Simulation summary

LiNbWO<sub>6</sub> [R3, No. 146] | r²SCAN+rVV10 | cell volume per atom: 11.4 Å3/atom [lab value: LiNbWO6 (P-421m): volume = 11.29 Å³/atom (diffraction)]
ErMgTl [P-62m] | DFT-r2SCAN | cell volume per atom: 24.6 Å3/atom
scandium metaphosphate (ScP<sub>3</sub>O<sub>9</sub>) [R32, No. 155] | DFT-r2SCAN | cell volume per atom: 13.5 Å3/atom [lab value: ScP3O9 (I-43d): volume = 14.33 Å³/atom (diffraction)]
NaSn<sub>2</sub>As<sub>3</sub> [Cmc2<sub>1</sub>, No. 36] | DFT-PBEsol | cell volume per atom: 27.8 Å3/atom